Simulation summary

HSE06 hybrid DFT predicts that LiO (P42/mnm, #136) (+1.6% uniaxial strain along [100]) has a computed bandgap energy of 5.54 eV. Measurements on unstrained LiO (P63/mmc) find an optical gap of 3.0 eV (powder, 295 K, UV/Vis diffuse reflectance). HSE06+D3(BJ) gives VPtS2Se2 (P3m1) a computed bandgap energy of 0.00 eV.